{"compound": "CaAu₃Zn₃", "space_group": "P6₃/m", "method": "SevenNet-0 (machine-learned potential)", "volume per atom [Å³/atom]": 19.0}
{"compound": "HfZr₃N", "space_group": "Pm-3m", "method": "PBEsol", "K_0 [GPa]": 148}
{"compound": "Mg₄Zr₄Pd₃AuIn₄", "space_group": "P-43m", "method": "PET-OMat-S (machine-learned potential)", "Voigt–Reuss–Hill shear modulus [GPa]": 26.00, "modulus of elasticity (Hill average) [GPa]": 71.21, "highest zone-center phonon frequency of the computed cell [cm⁻¹]": 245.4, "formation energy referenced to the F-43m phases of MgZrPdIn and MgZrAuIn [meV per atom]": -3.479, "Poisson's ratio (Voigt–Reuss–Hill average)": 0.369, "longitudinal wave speed c_L in a polycrystal [km s⁻¹]": 4.091}
{"compound": "Sr₂Ag₂ZrS₅", "space_group": "C2/m", "system": "(010) face, 3.9 Å film", "method": "HISS", "computed E_g [eV]": 4.30}
{"compound": "LiBiF₄", "space_group": "I4₁/a", "system": "(101) face, 9.6 Å film", "method": "SCAN+rVV10", "EA [eV]": 1.99}
{"compound": "BaSrBiAt", "space_group": "R3m", "system": "neutral Ba-on-Sr antisite, 28-atom cell, from the pure elements", "method": "HSE06", "formation enthalpy [eV]": -0.23}
{"compound": "Zr₅Pb₃P", "space_group": "P6₃/mcm", "method": "r2SCAN", "electronic DOS in a window of about ±0.4 eV centered on the Fermi energy [states/eV per atom]": 0.518}
{"compound": "Y₂Ni₂Al₃Ga", "space_group": "Cm", "method": "PBEsol", "volume per atom [Å³/atom]": 17.2}
{"compound": "WPdNi₆", "space_group": "P4/mmm", "system": "V_{W}⁰, 32-atom cell", "method": "PBEsol", "electronic DOS in a window of about ±0.4 eV centered on the Fermi energy [states/eV per atom]": 1.413, "DOS spin polarization near E_F [%]": -16.54, "total spin moment m_s of the cell [μB]": 4.1, "max. atomic spin moment m_s [μB]": 0.243}
{"compound": "Tl2PbZrSe4", "space_group": "C2/c", "method": "r2SCAN", "length of lattice vector a [Å]": 16.04, "b [Å]": 8.551, "lattice constant c [Å]": 7.101, "expt.": "a = 15.906, b = 8.472, c = 7.016 Å (single crystal, 296 K, single-crystal diffraction, on the paper's own axes)"}
{"compound": "Hf2TiN2", "space_group": "C2/m", "method": "r2SCAN+rVV10", "electronic DOS in a window of about ±0.4 eV centered on the Fermi energy [states/eV per atom]": 0.413}
{"compound": "TiPdGe", "space_group": "P-6m2", "system": "(11-20) face, 10.6 Å film", "method": "LDA", "workfunction [eV]": 4.70}
{"compound": "Hf₂Sn₃S₄Se₆", "space_group": "P3m1", "system": "V_{Hf}⁰ (next to 6 S), 45-atom cell, from the pure elements", "method": "vdW-DF-cx", "remark": "doubtful: it includes the strain energy of another functional's geometry", "formation enthalpy [eV]": 8.64}
{"compound": "EuBi₂O₄Cl", "space_group": "P4/mmm", "system": "Br_{Cl}, 1 in 4", "method": "HSE06", "total spin moment m_s of the cell [μB]": 24, "max. atomic spin moment m_s [μB]": 5.910}
{"compound": "Zr₈Si", "space_group": "I4/mmm", "method": "optB88-vdW", "electronic DOS in a window of about ±0.4 eV centered on the Fermi energy [states/eV per atom]": 1.151}
{"compound": "CsBi₂F₇", "space_group": "Cmmm", "method": "PBEsol", "softest optical mode frequency at q = 0 (negative if unstable) [cm⁻¹]": -31.25}
{"compound": "La6AlSb2", "space_group": "P-62m", "system": "(10-10) surface, 14.7 Å film", "method": "optB88-vdW", "electronic DOS in a window of about ±0.2 eV centered on the Fermi energy [states/eV per atom]": 1.506}
{"compound": "rubidium chlorochromate (RbCrO₃Cl)", "space_group": "P2₁/c", "system": "Liᵢ⁰, 24-atom cell", "method": "HSE06", "computed largest E_g near the Fermi energy [eV]": 2.009, "computed energy of the lowest unoccupied state relative to the highest occupied state [eV]": 0.252, "total spin moment m_s of the cell [μB]": 1, "max. atomic spin moment m_s [μB]": 0.648}
{"compound": "3R-gallium selenide", "system": "Ta_{Se} (site 1 of 2), 25% Ta", "method": "HSE06", "computed energy of the lowest unoccupied state relative to the highest occupied state [eV]": 0.000}
{"compound": "CuIr₂Al₄", "space_group": "P4/mmm", "method": "r2SCAN", "density [g cm⁻³]": 8.927, "avg. NN distance r_NN [Å]": 2.556, "length of lattice vector a [Å]": 5.882, "lattice constant c [Å]": 5.977, "mean Cu–neighbor distance (8 nearest neighbors) [Å]": 2.561}
{"compound": "Hf₂TiCrC₄", "space_group": "C2/m", "system": "(010) face, 7.8 Å film", "method": "PBEsol", "computed E_g [eV]": 0.00}
{"compound": "gallium(II) sulfide (GaS)", "space_group": "R-3m", "system": "Ge_{Ga}, 1 in 14", "method": "LDA", "remark": "doubtful: it includes the strain energy of another functional's geometry", "energy of substitution [eV]": 1.95}
{"compound": "FeAs", "system": "(001) film, about 9 Å thick, with Bi for the outermost As", "method": "HSE06", "magnetic moment per atom [μ_B/atom]": 1.17}
{"compound": "TiPdCuIn", "space_group": "F-43m", "method": "MACE-MPA-0 (machine-learned potential)", "K_0 [GPa]": 124}
{"compound": "MgHfTi2O7", "space_group": "C2", "system": "neutral Ti interstitial, 33-atom cell", "method": "DD-RSH-CAM", "computed energy of the lowest unoccupied state relative to the highest occupied state [eV]": 3.571, "total spin moment m_s of the cell [μB]": 4, "max. atomic spin moment m_s [μB]": 0.906}
{"compound": "Sr₂PtH₄", "space_group": "I4/mmm", "system": "V_{H}⁰ (12-fold site), 35-atom cell", "method": "r2SCAN", "average outward movement of the atoms coordinating the defect site [Å]": -0.018, "largest atomic shift in the host crystal [Å]": 0.213}
{"compound": "D022 niobium trialuminide", "space_group": "I4/mmm", "system": "Cu_{Al} (site 2 of 2), 1 in 27", "method": "PBEsol", "energy of substitution [eV]": 0.66}
{"compound": "Co₃Ga₂Al₂", "space_group": "R-3m", "method": "HISS", "electronic DOS in a window of about ±0.2 eV centered on the Fermi energy [states/eV per atom]": 0.477}
{"compound": "Ba₂TaO₄", "space_group": "I4/mmm", "system": "(001) face, 13.3 Å film", "method": "PBEsol", "surface energy per unit area [J m-2]": 0.48}
{"compound": "CaMgSb", "space_group": "I4/mmm", "method": "MS-PBEl", "electronic DOS in a window of about ±0.2 eV centered on the Fermi energy [states/eV per atom]": 0.223}
{"compound": "CaCuP₂", "system": "(100)-oriented film, about 10 Å thick (on the ordered crystal's own axes), with Sr for the outermost Ca", "method": "PBEsol", "avg. NN distance r_NN [Å]": 2.448, "geometric thickness (center to center of the outermost atoms) [Å]": 8.242, "substituent–host nearest-neighbor distance in the film [Å]": 2.923}
{"compound": "Co₄NiCu", "space_group": "P-6", "system": "V_{Cu}⁰, 36-atom cell, from the pure elements", "method": "r2SCAN+rVV10", "formation enthalpy [eV]": 1.46}